DFT results

NaLaSn2O6 (Fm-3m), at 12 GPa by r²SCAN => average volume per atom 12.3 Å^3/atom
tetragonal Sr2TiIrO6 (P4/mcc) by PBE => average volume per atom 12.4 Å^3/atom
YAl3B2N6 (Cm) by PET-MAD-S 1.6 (machine-learned potential) => average volume per atom 10.6 Å^3/atom
rhombohedral PbZn4Se5 (R3m) by PBE => average volume per atom 26.9 Å^3/atom
rhombohedral Hf2RuNiSi2 (R-3m), under 1.5 GPa by LDA => average volume per atom 16.4 Å^3/atom
rhombohedral ordered In0.5Ga0.5AlSe3 (R3), +2.4% isotropic strain within the (0001) plane by LAK (remark: doubtful: the cell isn't fully relaxed) => average volume per atom 23.5 Å^3/atom
hexagonal BAs (P6_3/mmc), -1.5% isotropic strain within the (0001) plane by rev-vdW-DF2 => average volume per atom 17.7 Å^3/atom; vs experiment: unstrained BAs (F-43m): volume 13.63 Å³/atom (diffraction)
In5GaN6 (P3m1) by PBEsol => average volume per atom 14.8 Å^3/atom
SbSI (Pnma), +1.5% uniaxial strain along [001] by PBE+D3(BJ) => average volume per atom 29.0 Å^3/atom; vs experiment: unstrained SbSI (Pnma): volume 29.49 Å³/atom (diffraction)
orthorhombic SrPbHfTiO6 (Pmm2), uniaxial [100] strain of -1.2% by PBEsol => average volume per atom 13.1 Å^3/atom
orthorhombic LaCdCr3O7 (Cmm2) by PBE+U => average volume per atom 14.2 Å^3/atom
cubic Lu6AuCd (Pm-3) by PET-OMat-S (machine-learned potential) => average volume per atom 26.1 Å^3/atom